Computed values

* C<sub>4</sub>H<sub>20</sub>B<sub>20</sub>Te<sub>4</sub> (P-1, no. 2): r2SCAN+rVV10 elastic constant (C45) -3.9 GPa, elastic constant (C46) -2.0 GPa, elastic constant (C56) 0.3 GPa
* La<sub>3</sub>Rh<sub>7</sub>Sb<sub>4</sub> (lanthanum rhodium antimonide) (C2/m, no. 12): r²SCAN plasma frequency 2.33 eV, rms Fermi velocity 2.89 ×10⁵ m/s, resistivity times mean free path 28.6 ×10⁻¹⁶ Ω m², lowest plasma frequency 1.80 eV, highest plasma frequency 2.88 eV, resistivity times mean free path along best axis 20.6 ×10⁻¹⁶ Ω m²
* Hf3Pt3Sb4 (I-43d): r²SCAN gap slope with pressure -0.9 meV/GPa, computed gap slope with log volume 0.13 eV, computed least direct gap slope with log volume -1.09 eV, hydrostatic bulk modulus 143 GPa
* Rb3U3Ge2O13 (P-62c): r2SCAN+U sizes of spin moments (with spin-orbit coupling, U) 0.84 μB
* cubic GeV<sub>4</sub>S<sub>8</sub>: r²SCAN bulk modulus 64 GPa [experimental value: bulk modulus = 105 GPa (give or take 4, at room temperature, by x-ray diffraction under pressure, on a powder)]
* La6RhIrIn2 (R-3): r²SCAN mean interband ε2 from 800 to 2500 nm 34
* PbS (lead sulfide) (P6<sub>3</sub>/mmc, no. 194): r2SCAN+rVV10 (remark: elastically unstable) density 6.23 g/cm³ [experimental value: PbS (rock salt, Fm-3m): density = 7.6 g/cm³ (300 K)]
* LaSc2Zn (P4/mmm): r²SCAN electrons per atom (filled shells, La 5d) 2.8, band centre from the Fermi level (filled shells, La 5d) -1.04 eV, electrons per atom (filled shells, La 4f) 0.1, band centre from the Fermi level (filled shells, La 4f) -0.57 eV, electrons per atom (filled shells, Sc 3d) 1.9, band centre from the Fermi level (filled shells, Sc 3d) -1.09 eV
* BaAuF<sub>6</sub> (barium gold fluoride) (C2/m, no. 12): HSE06 sizes of the largest moments within atomic spheres (Au) 0.39 μB, sizes of the largest moments within atomic spheres (F) 0.22 μB
* Sr(OH)I (C2/m): HSE06 computed least direct gap 5.02 eV, computed band gap with spin-orbit coupling 4.74 eV, computed least direct gap with spin-orbit coupling 4.78 eV
* intermetallic Sr<sub>2</sub>Pd<sub>2</sub>Cu (Immm, no. 71): r²SCAN quadrupole coupling size (Pd) 198 MHz, highest NQR line (Pd) 53.4 MHz, field gradient Vzz (Cu) 4.92 ×10²¹ V/m², field gradient's asymmetry (Cu) 0.96, quadrupole coupling size (Cu) 26.2 MHz, highest NQR line (Cu) 15.0 MHz
* WOI<sub>3</sub> (P4<sub>2</sub>/mnm, no. 136): r2SCAN+U+rVV10 sizes of spin moments (with spin-orbit coupling, W) 0.46 μB